First-principles data

LAK run on Zr-V-W compound ZrV₄W in F-43m, neutral vanadium-on-Zr antisite defect, 24-site supercell, all Δμ = 0 relative to the elemental phases (remark: doubtful: it includes the strain energy of another functional's geometry) finished: defect formation energy = -0.48 eV
WC run on tantalum iridium germanide TaIrGe in F-43m finished: calculated minimum direct energy gap = 1.598 eV
r2SCAN+SOC run on V-Ru compound V₁₁Ru in Immm, (001) facet, film 18.7 angstroms in thickness finished: electronic DOS in a window of about ±0.2 eV centered on the Fermi energy = 1.248 states/eV per atom
BEEF-vdW run on ordered Ta₇Si₀.₅Ge₀.₅ in Cmmm finished: electronic DOS in a window of about ±0.4 eV centered on the Fermi energy = 0.959 states/eV per atom
r2SCAN+SOC run on (100)-oriented ScGeTe surface in P4/nmm, film 9.6 angstroms in thickness (remark: doubtful) finished: electronic DOS in a window of about ±0.2 eV centered on the Fermi energy = 0.512 states/eV per atom
vdW-DF2 run on barium niobium oxide BaNb₂O₆ in Pbam, Ir substituting for Nb, 1 of 8 replaced (remark: doubtful) finished: calculated max. energy gap near EF = 1.225 eV; vs experiment: undoped BaNb2O6 (C2221): band gap 3.77 eV (powder, diffuse reflectance)
r2SCAN run on CuAuAl2Se4 in I-4 finished: cell volume per atom = 22.8 Å³/atom
r2SCAN run on RbCdSbBr₃Cl₃ in P1 finished: calculated band gap = 3.43 eV
r2SCAN run on Cu-Ni-Co-Al compound CuNiCo₆Al₄ in I4/mmm (remark: doubtful) finished: shear modulus (VRH average) = 91.85 GPa, E_VRH = 233.8 GPa, highest zone-center phonon frequency of the computed cell = 394.9 cm⁻¹, ν_VRH = 0.273, polycrystalline P-wave velocity = 6.420 km/s, transverse elastic wave velocity in the polycrystal = 3.588 km/s
r2SCAN run on iron aluminum gallium silicide Fe₆AlGaSi₄ in P6/mmm finished: cell volume per atom = 13.4 Å³/atom
r2SCAN run on zirconium tin oxide ZrSn₂O₆ in P-31m, neutral Sn self-interstitial, 27-site supercell, all Δμ = 0 relative to the elemental phases finished: defect formation energy = 6.22 eV
r2SCAN run on scandium palladium phosphide ScPd₇P₂ in I4/mmm, Pt substituting for Pd (10-fold site), 1 of 35 replaced finished: electronic DOS in a window of about ±0.4 eV centered on the Fermi energy = 0.355 states/eV per atom
HSE06 run on Zn2Y3InGe2N8 in C2 finished: photon energy at which the absorption coefficient reaches 10 μm⁻¹ = 3.649 eV, reflectivity R(λ = 589 nm) = 18.70 %, n at 589 nm = 2.524, extinction coefficient at 589 nm = 0.000, n at 193 nm = 2.432, extinction coefficient at 193 nm = 1.667
SevenNet-l3i5 (machine-learned potential) run on Fe-Ru-Pd-Ni compound FeRuPd₆Ni₄ in C2/m finished: transverse elastic wave velocity in the polycrystal = 2.423 km/s, Debye temperature (elastic) = 338.3 K
r2SCAN+rVV10 run on AlB2-type YB₂, Ca substituting for Y, 1 of 8 replaced (remark: doubtful: it includes the strain energy of another functional's geometry) finished: substitutional energy = 1.60 eV
PBEsol run on Mg2ScSn3 in Cmmm, (100) surface, 6.7 Å film finished: vacuum work function = 4.06 eV
r2SCAN+SOC run on Sc6Ru5 in Immm finished: formation energy per atom = -0.52 eV/atom
LDA run on ordered GaTe₀.₅S₀.₅, 2D slab finished: IP = 5.73 eV
PBEsol run on sodium plutonium oxide Na₅PuO₆ in C2/m, neutral O vacancy (site 1 of 2), 36-atom host supercell (remark: doubtful) finished: maximum atom-resolved spin moment = 2.236 Bohr magnetons
HSE06 run on lead tin selenide Pb₄SnSe₅ in C2/m, (100) facet, film 12.4 angstroms in thickness finished: EA = 3.61 eV
PBEsol run on magnesium bismuth telluride MgBi₂Te₄, Zr substituting for Bi in a sheet, 1 of 8 replaced (remark: doubtful: it includes the strain energy of another functional's geometry) finished: substitutional energy = -0.96 eV
r2SCAN+D3(BJ) run on AlSCl in C2/m finished: a = 13.62 angstrom, lattice parameter b = 3.644 angstrom, unit cell dimension c = 6.445 angstrom
HSE06 run on Co3AlSi5 in P-1, neutral Al-on-Si antisite (site 2 of 3), 36-atom cell, from the pure elements (remark: doubtful: it includes the strain energy of another functional's geometry) finished: defect formation energy = 0.23 eV
PBEsol run on Sc-Zr-Cu compound ScZr₄Cu in P4/mmm, (110) facet, film 6.7 angstroms in thickness finished: surface energy = 1.65 J m-2
PET-OMAD-S (machine-learned potential) run on Ru-Pt compound Ru₆Pt in C2/m, (100) facet, film 13.3 angstroms in thickness finished: surface energy = 2.81 J m-2
HSE06 run on barium gold tin antimonide BaAu₂SnSb in I-4m2, neutral Sn vacancy, 25-site supercell, all Δμ = 0 relative to the elemental phases (remark: doubtful: it includes the strain energy of another functional's geometry) finished: defect formation energy = 0.37 eV
PET-MAD-S 1.6 (machine-learned potential) run on palladium indium mercury selenide Pd₁₀InHgSe₂ in I4/mmm finished: transverse elastic wave velocity in the polycrystal = 1.878 km/s, Debye temperature (elastic) = 247.1 K
HSE06 run on terbium bismuth oxide Tb₂BiO₂ in I4/mmm, (100) facet, film 5.8 angstroms in thickness (remark: doubtful: this k-mesh is coarse for a metal) finished: vacuum work function = 3.00 eV
r2SCAN run on Zr4RhCo in I422 finished: a = 6.406 angstrom, unit cell dimension c = 5.606 angstrom
r2SCAN+SOC run on Ba-Ca-Sn compound BaCa₂Sn in Cmcm, (001) facet, film 4.5 angstroms in thickness finished: surface energy = 0.58 J m-2
HSE06+D3 run on Sb₅As₃Se₁₂ in Pm finished: mixing energy relative to Sb₂Se₃ and As₂Se₃ in the Pnma structure = 12.13 meV per atom
HSE06 run on AlN in Fm-3m, Sb substituting for Al, 1 in 27 (remark: doubtful: it includes the strain energy of another functional's geometry) finished: substitutional energy = 9.73 eV